First-principles data

LiMn2N2 (space group P-4m2)
functional: a learned potential, which relaxed it where DFT didn't
V (MLIP-relaxed): 11.93 Å^3/atom
energy of formation from structural optimisation using only a machine-learning force field: -0.214 eV atom⁻¹
energy above hull after MLIP-only relaxation: 209 meV/atom

La4C3 (space group I-43d)
functional: r2SCAN
calculated band gap: 0.4 eV

WIrPt (space group Pnma)
functional: r2SCAN
volumetric mass density: 21.16 g/cm³
decomposition energy ΔEd (compound minus competing phases): 53 meV/atom
cohesive energy per atom: 7.23 eV atom⁻¹
DOS at the Fermi level: 0.47 per eV per atom

ZnSO2 (space group I-42d)
functional: PBE
volumetric mass density: 3.45 g/cm³
decomposition energy ΔEd (compound minus competing phases): 51 meV/atom
cohesive energy per atom: 3.82 eV atom⁻¹

europium(II) carbonate (space group P6_3mc)
functional: r2SCAN+U, with Eu²⁺ and U = 5 eV
bottom of the unoccupied 4f states (r2SCAN+U): 12.8 eV
position of the highest occupied 4f level (r2SCAN+U): 2.0 eV

NaSrN (space group C2/m)
functional: r2SCAN+rVV10
volumetric mass density: 2.41 g/cm³
decomposition energy ΔEd (compound minus competing phases): 73 meV/atom
cohesive energy per atom: 3.04 eV atom⁻¹
DOS at the Fermi level: 0.38 per eV per atom

RaSnSe2 (space group Pm), no spin
functional: vdW-DF-cx
volumetric mass density: 6.54 g/cm³

RuGa2 (space group Fddd)
functional: r2SCAN
formation enthalpy: -0.4 eV atom⁻¹
observed: formation enthalpy -123 kJ/mol (give or take 0.017, by direct synthesis calorimetry)

sodium manganese dioxide (space group I4_1/amd)
functional: r2SCAN+U+rVV10
volume per atom: 10 Å^3/atom
observed: NaMnO2 (C2/m): volume 10.70 Å³/atom (diffraction)

MgMnSi2O6 (space group C2)
functional: r2SCAN+U
volumetric mass density: 3.59 g/cm³
observed: MgMnSi2O6 (kanoite, P21/c): density 3.66 g/cm³

Tb8CoGa3 (space group P6_3mc)
functional: r2SCAN
remark: 4f moments left out; the magnetic order is undecided
maximum atomic magnetic moment μ_max: 0.66 μB
Js: 0.00 T
E(lowest non-FM order) − E(FM): -3 meV per magnetic atom

Nb4Co7Ga2Ge2 (space group Fmm2)
functional: r2SCAN
volume per atom: 13 Å^3/atom

Li2Ti3O6 (space group P-1)
functional: r2SCAN
volume per atom: 10 Å^3/atom

beryllium silicon nitride (space group P-4m2)
functional: AFQMC on cohesion (with the RPA's size correction)
AFQMC cohesive energy: 5.89 eV atom⁻¹
ratio of the correlation contribution to the total cohesive energy: 33 %

NbNi4Ga3 (space group P4/mmm)
functional: PBE
formation enthalpy: -0.3 eV atom⁻¹

LiOH·2H2O (space group Pm)
functional: r2SCAN+rVV10
magnetic moment per atom: 0.0 μB per atom

NbOsSi (space group P-62m)
functional: PBE
volumetric mass density: 11.44 g/cm³
cohesive energy per atom: 7.20 eV atom⁻¹
DOS at the Fermi level: 0.84 per eV per atom

Si3H(NH2)NCl7 (space group P1)
functional: r2SCAN+D4
magnetic moment per atom: 0.0 μB per atom

ZrTiAl (space group P63/mmc)
functional: r2SCAN
volumetric mass density: 4.96 g/cm³
decomposition energy ΔEd (compound minus competing phases): 35 meV/atom
cohesive energy per atom: 5.02 eV atom⁻¹
DOS at the Fermi level: 0.93 per eV per atom

K2S2O7 (space group P1)
functional: PBEsol
magnetic moment per atom: 0.0 μB per atom

Na13Ca2U2P3 (space group R-3m), compare: mixture
functional: LDA
V0 (LDA): 31.39 Å^3/atom
LDA-calculated formation enthalpy ΔHf at 0 K: -0.276 eV atom⁻¹
largest magnetic moment on any atom from DFT-LDA: 1.27 μB

Lu3SeSF5 (space group R3m)
functional: r2SCAN+rVV10
volume per atom: 17 Å^3/atom

ScCrFeSi2 (space group Cmme)
functional: r2SCAN
decomposition energy ΔEd (compound minus competing phases): 55 meV/atom
DOS at the Fermi level: 0.40 per eV per atom

PbSbO2I (space group Cmmm)
functional: vdW-DF-cx
volumetric mass density: 7.56 g/cm³
decomposition energy ΔEd (compound minus competing phases): 10 meV/atom